BaTe2 in #194
functional: HSE06+D3
calculated least direct gap: 1.82 eV
density: 4.73 g/cm³
energy above competing phases: 311 meV/atom

KBiP2S6 in #146
functional: DFT (r2SCAN)
calculated least direct gap: 2.37 eV
experiment: KBiP2S6 (P21): band gap 2.3 eV (powder, 295 K, UV-vis diffuse reflectance)

CuVO2 in C2/m
functional: r2SCAN+U
calculated least direct gap: 1.02 eV

MgTaVIr3Sb3 in #8
functional: DFT (r2SCAN)
calculated least direct gap: 0.97 eV

Be2AsN3 in #44
functional: hybrid DFT (HSE06)
calculated least direct gap: 3.95 eV
calculated band gap with spin-orbit coupling: 3.95 eV
density: 4.40 g/cm³
energy above competing phases: 37 meV/atom

Fe2VSe3 in P21/m
functional: hybrid DFT (HSE06)
calculated least direct gap: 0.63 eV

ZnN2O2F4 in P21/c
functional: hybrid DFT (HSE06)
calculated least direct gap: 3.74 eV

RbSr10SnSb9 in #45
functional: hybrid DFT (HSE06)
calculated least direct gap: 1.07 eV

BaTaNbO6 in P-3
functional: r2SCANh
calculated least direct gap: 5.37 eV
calculated band gap with spin-orbit coupling: 5.14 eV
density: 6.00 g/cm³
energy above competing phases: 13 meV/atom

Pb2TiO4 in #135
functional: r2SCAN+U
calculated least direct gap: 2.31 eV

NdDyBiO4I in P4mm
functional: hybrid DFT (HSE06)
remark: 4f levels left out
calculated least direct gap: 3.32 eV

CuV3O8 in P-1
functional: DFT (PBEsol)
calculated least direct gap: 0.20 eV

Al2SeO6 in #58
functional: hybrid DFT (HSE06)
calculated least direct gap: 4.82 eV
calculated band gap with spin-orbit coupling: 4.82 eV

Ba3Si6O7(CN2)2N4 in #1
functional: PBE0
calculated least direct gap: 6.44 eV
calculated band gap with spin-orbit coupling: 6.35 eV
density: 3.57 g/cm³
energy above competing phases: 28 meV/atom

La2BiTh2O3NTe in #25
functional: hybrid DFT (HSE06)
calculated least direct gap: 0.84 eV
density: 8.60 g/cm³
energy above competing phases: 60 meV/atom

ZnSnO2 in Pca21
functional: hybrid DFT (HSE06)
calculated least direct gap: 3.27 eV
calculated band gap with spin-orbit coupling: 3.18 eV
density: 5.42 g/cm³
energy above competing phases: 29 meV/atom